Computed values

Within LDA, Ge2As2Te5 (P-3m1) (remark: doubtful: the k-points may have missed a band edge, or a crossing of bands) is found to have an electron effective mass of 0.07 electron masses. A 2D slab of Sn3ZrS8 (+1.2% biaxial strain in its plane) was studied in PBEsol, where its electron effective mass equals 0.37 electron masses. As measured, ZnO (P63mc) has an electron mass of 0.24 mₑ. Within PBE, B3 zinc monoxide is found to have an electron effective mass of 0.13 electron masses. Measurements on unstrained WO3 (P21/c) find an electron mass of 0.9 m_e (298 K, approximate value). Within PBEsol, monoclinic WO3 (P21/c) (-2% uniaxial strain along [010]) (remark: doubtful) is found to have an electron effective mass of 0.45 electron masses. Within PBE, potassium metaarsenite (KAsO2) (R-3m, no. 166) is found to have an electron effective mass of 0.38 electron masses. Within GFN1-xTB (tight binding), a 2D slab of WSSe (+2% uniaxial strain in its plane, at right angles to a shortest lattice vector) is found to have an electron effective mass of 0.43 electron masses. MoW2S6 (Cm, no. 8) (+2.4% biaxial strain in the (001) plane, other dimensions held) was studied in GFN1-xTB (tight binding) (remark: doubtful), where its electron effective mass equals 0.70 electron masses. Within PBEsol, Al2YLuO6 (P4/mmm, no. 123) (on the lattice of LaYAl2O6) is found to have an electron effective mass of 0.46 electron masses. GeBi3SbTe7 (P3m1, no. 156) (-1.2% uniaxial strain along [11-20]) was studied in rev-vdW-DF2, where its electron effective mass equals 0.11 electron masses. Within r2SCAN, YSc2InN4 (R3m) is found to have an electron effective mass of 0.43 electron masses. Lu2MgO4 (I4/mmm, no. 139) (on the lattice of MgLa2O4) was studied in r2SCAN+rVV10, where its electron effective mass equals 0.32 electron masses. Within PBE, TaVO5 (Pm) (at 9 GPa) (remark: doubtful) is found to have an electron effective mass of 1.36 electron masses. CdMgHF3 (Cmcm, no. 63) (+0.5% biaxial strain in the (001) plane) was studied in GLLB-SC (remark: doubtful), where its electron effective mass equals 1.25 electron masses. Mo4SeTe7 (Pm) (+3% biaxial strain in the (001) plane, other dimensions held) was studied in LDA, where its electron effective mass equals 0.76 electron masses. Within PBE+D3(BJ), PtHfS4 (C2/m, no. 12) is found to have an electron effective mass of 0.39 electron masses. Ti2PbSrO6 (I-42m, no. 121) (-1% biaxial strain in the (001) plane) was studied in PBE (remark: doubtful: the result may have an error that comes from the set-up or the analysis), where its electron effective mass equals 0.66 electron masses.